First-principles data

[HSE03] AlGa2N4Sb (P-4m2, no. 115): calculated E_gap = 0.00 eV
[PET-OMAD-S (machine-learned potential)] Ru2RhAl3 (P-3m1): transverse sound velocity v_t of the polycrystalline aggregate = 3.654 km s⁻¹, Debye characteristic temperature from elastic data = 513.6 K
[GGA-PBEsol] GeSiC2 (P-4m2): mean atomic volume = 11.1 Å3/atom
[PET-OMAD-S (machine-learned potential)] CaZn5 (P6/mmm, no. 191): formation energy = -0.25 eV per atom [lab value: formation enthalpy = -138.1 kJ/mol (ξ)]
[PET-OMAD-S (machine-learned potential)] CuAl3 (Cmmm) (remark: without LO-TO splitting): ω_max(Γ) = 392 cm-1
[GGA-PBEsol] CSi2 (I-4m2): calculated E_gap = 0.00 eV
[LDA] NiAs-type NiS, uniaxial strain ε = -2.4% along [1-100]: calculated E_gap = 0.00 eV [lab value: unstrained NiS (hexagonal NiAs-type, low-temperature phase, P63/mmc): band gap = 0.15 eV (single crystal, optical reflectivity)]
[r²SCAN+rVV10] Cl6Cs2Se (Fm-3m, no. 225): m_h* (harmonic average over directions) = 2.194 m₀